{"formula": "Nb₄AlC₂", "sg": "#194", "xc": "r2SCAN meta-GGA", "shear modulus [GPa]": 120, "Young's modulus [GPa]": 301}
{"formula": "Bi₂BeV₂O₉", "sg": "#36", "xc": "r2SCAN+rVV10", "shear modulus [GPa]": 48, "Young's modulus [GPa]": 113}
{"formula": "CoRhZnTe", "sg": "P-4m2", "xc": "r2SCAN meta-GGA", "shear modulus [GPa]": 23, "Young's modulus [GPa]": 57}
{"formula": "A15 V₃Pt", "xc": "r2SCAN meta-GGA", "shear modulus [GPa]": 113, "Young's modulus [GPa]": 288}
{"formula": "Y₇Ga₁₆Sb", "sg": "#8", "xc": "r2SCAN meta-GGA", "shear modulus [GPa]": 44, "Young's modulus [GPa]": 109}
{"formula": "GeS₂", "sg": "#199", "xc": "r2SCAN+rVV10", "shear modulus [GPa]": 10, "Young's modulus [GPa]": 24, "measured": "GeS2 (amorphous): shear modulus 8.9 GPa, Young's modulus 20 GPa"}
{"formula": "Al₂AsP", "sg": "#115", "xc": "r2SCAN meta-GGA", "shear modulus [GPa]": 48, "Young's modulus [GPa]": 121}
{"formula": "In₂Nb₃Mo₃O₁₂", "sg": "#25", "xc": "r2SCAN meta-GGA", "shear modulus [GPa]": 39, "Young's modulus [GPa]": 102}
{"formula": "Th₂CSb", "sg": "#166", "xc": "r2SCAN meta-GGA", "shear modulus [GPa]": 52, "Young's modulus [GPa]": 135}
{"formula": "Ti5AlSb3", "sg": "P63/mcm", "xc": "r2SCAN meta-GGA", "shear modulus [GPa]": 74, "Young's modulus [GPa]": 184}
{"formula": "cuprite (Cu₂O)", "xc": "r2SCAN+U+rVV10", "shear modulus [GPa]": 4, "Young's modulus [GPa]": 11, "measured": "shear modulus 10.35 GPa (cuprite), Young's modulus 30.1 GPa"}
{"formula": "Mg₂PtCu₃", "sg": "#166", "xc": "r2SCAN meta-GGA", "shear modulus [GPa]": 57, "Young's modulus [GPa]": 148}
{"formula": "NbOF₃", "sg": "#63", "xc": "r2SCAN+rVV10", "shear modulus [GPa]": 51, "Young's modulus [GPa]": 125}
{"formula": "RbSc₈Cl₈", "sg": "#166", "xc": "DFT (PBEsol)", "shear modulus [GPa]": 13, "Young's modulus [GPa]": 33}
{"formula": "ZnMnTeO₆", "sg": "#102", "xc": "r2SCAN+U", "shear modulus [GPa]": 100, "Young's modulus [GPa]": 258}
{"formula": "Mn₃Ga₄", "sg": "#12", "xc": "r2SCAN meta-GGA", "shear modulus [GPa]": 39, "Young's modulus [GPa]": 100}
{"formula": "NaCaBiWO₆", "sg": "#146", "xc": "r2SCAN meta-GGA", "shear modulus [GPa]": 33, "Young's modulus [GPa]": 90}
{"formula": "Zn₃Ga₄Ge₆N₁₄", "sg": "#143", "xc": "r2SCAN meta-GGA", "shear modulus [GPa]": 101, "Young's modulus [GPa]": 252}
{"formula": "Pd4GaAl4", "sg": "R-3m", "xc": "r2SCAN meta-GGA", "shear modulus [GPa]": 64, "Young's modulus [GPa]": 168}
{"formula": "TlCuSc₂SeS₃", "sg": "#10", "xc": "r2SCAN+rVV10", "shear modulus [GPa]": 36, "Young's modulus [GPa]": 90}
{"formula": "Na2BaLa2Ti4O13", "sg": "I4/mmm", "xc": "r2SCAN meta-GGA", "shear modulus [GPa]": 71, "Young's modulus [GPa]": 182}
{"formula": "CaYCoRuSi₂", "sg": "#115", "xc": "r2SCAN meta-GGA", "shear modulus [GPa]": 58, "Young's modulus [GPa]": 141}
{"formula": "Mg2RhAgSb2", "sg": "P21/m", "xc": "r2SCAN+rVV10", "shear modulus [GPa]": 18, "Young's modulus [GPa]": 51}
{"formula": "PrAgSe₂", "sg": "#14", "xc": "r2SCAN meta-GGA", "shear modulus [GPa]": 24, "Young's modulus [GPa]": 63}
{"formula": "Mo₂Ir₂B", "sg": "#194", "xc": "r2SCAN meta-GGA", "shear modulus [GPa]": 129, "Young's modulus [GPa]": 340}
{"formula": "CaAu3Si", "sg": "P4/nmm", "xc": "r2SCAN meta-GGA", "shear modulus [GPa]": 23, "Young's modulus [GPa]": 65}
{"formula": "Ba₂SrBeO₄", "sg": "#165", "xc": "r2SCAN+rVV10", "shear modulus [GPa]": 38, "Young's modulus [GPa]": 98}
{"formula": "GdPaO₄", "sg": "#123", "xc": "r2SCAN meta-GGA", "shear modulus [GPa]": 87, "Young's modulus [GPa]": 230}
{"formula": "Re₃B₄", "sg": "#63", "xc": "r2SCAN meta-GGA", "shear modulus [GPa]": 264, "Young's modulus [GPa]": 634}
{"formula": "CaAlGeN3", "sg": "P21", "xc": "r2SCAN+rVV10", "shear modulus [GPa]": 84, "Young's modulus [GPa]": 216}
{"formula": "Y₃₂RhBi₁₅Sb₁₆", "sg": "#221", "xc": "r2SCAN meta-GGA", "shear modulus [GPa]": 38, "Young's modulus [GPa]": 95}
{"formula": "YInSe₂", "sg": "#166", "xc": "r2SCAN+rVV10", "shear modulus [GPa]": 25, "Young's modulus [GPa]": 63}